First-principles data

| crystal | symmetry | case | theory | result | observed |
|---|---|---|---|---|---|
| WMo3S8 | Pmm2 | +1.5% biaxial strain parallel to (010) | PET-MAD-S 1.6+D3(BJ) (machine-learned potential) | cell volume per atom 18.3 Å^3/atom | - |
| alpha-WO3 | P4/nmm | +1.6% biaxial strain parallel to (001) | PET-MAD-S 1.6 (machine-learned potential) | energy difference ΔE with respect to the unstrained lattice 8.666 meV/atom; mean biaxial stress (tension positive) 6.233 GPa | - |
| Ta6NbC7 | Immm | +0.5% biaxial strain parallel to (001) | DFT (PBEsol) | N(E) within ~0.4 eV of EF 0.320 states/eV per atom; energy difference ΔE with respect to the unstrained lattice 1.212 meV/atom; mean biaxial stress (tension positive) 3.537 GPa | - |
| layered perovskite Rb2MnF4 | - | -0.75% biaxial strain parallel to (001) | DFT (PBEsol) | cell volume per atom 17.2 Å^3/atom | - |
| Ge3TiO8 | C2/m | - | MACE-MPA-0+D3(BJ) (machine-learned potential) | cell volume per atom 9.8 Å^3/atom | - |
| Pt3PdSi4 | Pm | - | PET-OMat-S (machine-learned potential) | frequency of the lowest Γ-point optical mode (negative values denote imaginary frequencies) 10.77 1/cm | - |
| SnSi3CGe3 | Pmm2 | -2.4% biaxial strain parallel to (001) | rSCAN | N(E) within ~0.2 eV of EF 0.108 states/eV per atom | - |
| Sc6AlN7 | C2/m | - | r²SCAN+rVV10 | harmonic average of the effective mass of holes over crystal directions 0.380 m_e | - |
| Ti6O | P-31m | - | WC | N(E) within ~0.2 eV of EF 0.747 states/eV per atom | - |
| Li3SI | R3 | - | DFT (PBE) | frequency of the lowest Γ-point optical mode (negative values denote imaginary frequencies) 32.64 1/cm; ε∞ (isotropic average) 4.158; directionally averaged long-wavelength refractive index 2.039; birefringence Δn (ne − no) 0.000 | - |
| BaSrRu2O6 | P4/mmm | - | DFT (PBE) | formation enthalpy -1.76 eV atom⁻¹ | - |
| Cu3Ge | P-6m2 | -1.5% biaxial strain parallel to (0001) | DFT (PBEsol) | calculated band gap 0.00 eV | - |
| GeSi3O8 | C2 | - | GLLB-SC | conduction-band effective mass 0.68 m_e | - |
| Mo2WS9 | P-3m1 | - | r2SCAN meta-GGA | formation enthalpy -0.06 eV atom⁻¹ | - |
| PtCdAl2 | P-3m1 | on the lattice of PtZnAl2 | DFT (PBEsol) | N(E) within ~0.2 eV of EF 0.458 states/eV per atom; average Fermi velocity 7.946 10⁵ m/s | - |
| NbP | I4_1md | - | LAK | bulk modulus B0 181 GPa | bulk modulus = 207 GPa (synchrotron XRD in a diamond anvil cell) |
| hcp Cu | P6_3/mmc | - | revPBE | N(E) within ~0.2 eV of EF 0.337 states/eV per atom; average Fermi velocity 9.892 10⁵ m/s | - |
| V6Zn2CSe | P4/mmm | - | MACE-MPA-0 (machine-learned potential) | cell volume per atom 14.8 Å^3/atom | - |
| CSi7 | P3m1 | - | WC | cell volume per atom 17.7 Å^3/atom | - |
| Bi3Sb | Pm | +2.25% uniaxial strain along [001] | DFT-LDA | energy difference ΔE with respect to the unstrained lattice 2.853 meV/atom; σ_uniaxial (tensile > 0) 1.141 GPa | - |
| 10H-ZnS | P6_3mc | uniaxial strain ε = +1.2% along [0001] | Stillinger-Weber (force field) | cell volume per atom 19.8 Å^3/atom | unstrained ZnS (10-layer polytype, P63mc): volume = 19.76 Å³/atom (diffraction) |
| Mo2S3Te | - | isolated sheet, under an in-plane biaxial strain of -3% | DFT (PBE) | calculated smallest direct gap 1.452 eV | - |
| CeBrCl2 | Pm | - | PET-OMat-S (machine-learned potential) | cell volume per atom 28.3 Å^3/atom | - |
| Na6PBi | R-3m | - | HSE06 hybrid DFT | calculated smallest direct gap 0.507 eV | - |
| W3MoO12 | Cm | - | HSE06@PBE | calculated band gap 2.79 eV | - |
| delta-NbN | - | - | DFT (PBEsol) | calculated density 8.502 g/cc; mean distance to the closest neighbouring atom 2.186 Å; a-axis lattice constant 4.371 Å; ⟨d⟩ from the Nb site to its 6 NNs 2.186 Å | density = 8.4 g/cm³ (NaCl type), a = 4.39 Å (δ, cubic) |
| PdGa2 | I4/mcm | - | DFT (PBEsol) | N(E) within ~0.2 eV of EF 0.399 states/eV per atom | - |
| fcc Pt | - | - | PBE+rVV10L | cell volume per atom 15.5 Å^3/atom | volume = 15.08 Å³/atom (diffraction) |
| LaRu2P2 | I4/mmm | +2.4% biaxial strain parallel to (110) | WC | cell volume per atom 17.9 Å^3/atom | - |
| Ge4STe3 | Pm | - | GW (G0W0 from PBE) | calculated band gap 0.38 eV | - |
| Cu2AlGaO4 | Imm2 | -0.5% biaxial strain parallel to (001) | r2SCAN meta-GGA | energy difference ΔE with respect to the unstrained lattice 0.910 meV/atom; mean biaxial stress (tension positive) -2.355 GPa | - |
| SnSi3 | P-4m2 | - | DFT (PBE) | elastic stiffness coefficient c33 117.8 GPa; elastic stiffness coefficient c44 55.96 GPa | - |